Calculated properties

* Zn₂GeSiSb₄ [I4̄]: PBEsol+SOC (remark: doubtful: it includes the strain energy of another functional's geometry) E_f 0.05 eV/atom
* CsSbI₆ [R3̄m]: PBEsol+D3(BJ) E_f -0.93 eV/atom
* Cs₂Au₂TiS₄ [C222]: PET-MAD-S 1.6 (machine-learned potential) modulus of rigidity (Hill average) 18.80 GPa, Hill-averaged Young's modulus 46.83 GPa, highest phonon frequency at q = 0 for the cell used in the calculation 381.1 cm-1, Poisson's ratio ν_H in the Hill approximation 0.245, longitudinal acoustic velocity (polycrystalline average) 3.132 km/s, shear sound speed (polycrystalline) 1.820 km/s
* Cs₂ZnF₅ [P4/mmm], ε_biax = +2% in the (001) plane, all other strains zero: HSE06 energy relative to the unstrained structure 2.287 meV/atom, mean biaxial stress (tension positive) 0.739 GPa
* Cd₃SeTe₂ [P3m1]: vdW-DF-cx volume per atom 32.8 Å³/atom
* K₂LiIrCl₆ [I4/m]: r²SCAN m_h* (harmonic average over directions) 3.056 m_0, modulus of rigidity (Hill average) 10.55 GPa, Hill-averaged Young's modulus 28.17 GPa, single-crystal elastic constant C11 48.92 GPa, single-crystal elastic constant C12 16.59 GPa
* Pb₂SnSe₃ [Immm]: MN15 theoretical bandgap energy 1.42 eV; vs experiment: Pb2SnSe3 (alloy, Fm-3m): band gap = 0.1 eV (film, doped, 2 K, infrared Landau-level magneto-spectroscopy)
* Sr₆Al₄As₅P₃ [P1]: MS-B86bl (remark: doubtful: it includes the strain energy of another functional's geometry) excess enthalpy over a mechanical mixture of C2/c Sr₃Al₂P₄ and C2/c Sr₃Al₂As₄ -0.803 meV/atom
* ZrTe2 [R-3m], -1% biaxial strain in the (0001) plane: BEEF-vdW lowest ω_opt(Γ) (< 0 if imaginary) 93.94 cm-1
* Sc3GaO [P63/mmc]: MACE-MPA-0 (machine-learned potential) single-crystal elastic constant C44 21.16 GPa, Poisson's ratio ν_H in the Hill approximation 0.286, longitudinal acoustic velocity (polycrystalline average) 5.888 km/s, shear sound speed (polycrystalline) 3.222 km/s, elastic-constant Debye temperature T_D 417.6 K
* NbRhCu₄ [F4̄3m]: r²SCAN a-axis length 6.722 Å, calculated density 9.839 g/cm^3, nearest-neighbor distance averaged over all atoms 2.508 Å, shortest Rh–neighbor distance in the first coordination shell 2.786 Å, d_max from Rh to its first coordination shell 2.911 Å
* MgHf₃C₄ [Pm3̄m]: HSE06 (remark: without LO-TO splitting) ω_max(Γ) 567 cm-1
* RuCuAl₆ [Fm3̄m]: PBEsol (remark: doubtful) mean density of states in a window of roughly ±0.2 eV centred on E_F 0.416 states/eV per atom
* HfZrSi [P6₃/mmc]: PET-OMat-S (machine-learned potential) K_0 126 GPa
* Ti₆PtTe₂ [P6̄2m]: PBEsol E_f -0.60 eV/atom
* CaIn₂TiO₆ [R3]: r²SCAN volume per atom 12.4 Å³/atom
* Sr₂IrRuFe₂Pb₄ [C222]: r²SCAN (remark: doubtful) lowest ω_opt(Γ) (< 0 if imaginary) -71.74 cm-1
* Y₂Rh₆BC [Fm3̄m]: r²SCAN mean density of states in a window of roughly ±0.2 eV centred on E_F 0.554 states/eV per atom, modulus of rigidity (Hill average) 83.93 GPa, Hill-averaged Young's modulus 221.4 GPa, single-crystal elastic constant C11 352.1 GPa, single-crystal elastic constant C12 129.8 GPa, single-crystal elastic constant C44 69.48 GPa
* Ti₄CuAg [P4/mmm]: r2SCAN+SOC volume per atom 16.1 Å³/atom
* SnPtS₃Se [Cm], ε = +3% along [001], all other strain components zero: HSE06+D3(BJ) theoretical lowest direct band-gap energy E_dir 1.776 eV, energy relative to the unstrained structure 9.582 meV/atom, uniaxial tensile stress (negative in compression) 4.840 GPa
* In2Ga3P2Sb3 [R3m], on the lattice of In2Ga3P2As3: HSE06 mean density of states in a window of roughly ±0.2 eV centred on E_F 0.026 states/eV per atom
* MgZn4SSe4 [I-4m2], +2% uniaxial strain along [001]: HSE06 a-axis length 3.992 Å, c 29.13 Å, calculated density 4.534 g/cm^3, nearest-neighbor distance averaged over all atoms 2.455 Å, shortest Se–neighbor distance in the first coordination shell 2.469 Å, d_max from Se to its first coordination shell 2.559 Å
* Sr₂Bi₂S₇ [Imma]: PBEsol (remark: without LO-TO splitting) ω_max(Γ) 290 cm-1
* TaRuCoAl [P4mm]: PET-OMat-S (machine-learned potential) single-crystal elastic constant C44 85.93 GPa, Poisson's ratio ν_H in the Hill approximation 0.317, longitudinal acoustic velocity (polycrystalline average) 5.348 km/s, shear sound speed (polycrystalline) 2.766 km/s, elastic-constant Debye temperature T_D 381.8 K
* BaCoSiO6 [P312]: PBEsol (remark: not the ground state) E_f -1.88 eV/atom
* AuPbAs [P3m1]: PBEsol (remark: without LO-TO splitting) ω_max(Γ) 175 cm-1
* Ca₃Sc₄O₉ [R3]: r²SCAN lowest ω_opt(Γ) (< 0 if imaginary) 129.1 cm-1, average high-frequency dielectric constant 3.957, long-wavelength refractive index n_∞ averaged over polarisation directions 1.989, birefringence (n_e − n_o) 0.032
* Au₂NiAg₃In₂ [C222]: SevenNet-0 (machine-learned potential) E_f -0.07 eV/atom
* Mg₂CdZnO₄ [P3m1]: r²SCAN E_f -2.10 eV/atom
* Sn₂SiGe₂ [R3m]: optB88-vdW (remark: doubtful: it includes the strain energy of another functional's geometry) E_f 0.09 eV/atom
* cubic perovskite BaMoO3 [Pm-3m], +1.2% biaxial strain in the (001) plane: PBEsol+U volume per atom 13.1 Å³/atom
* La₇In [Fm3̄m], uniaxially strained by +1.5% along [110]: HISS theoretical bandgap energy 0.00 eV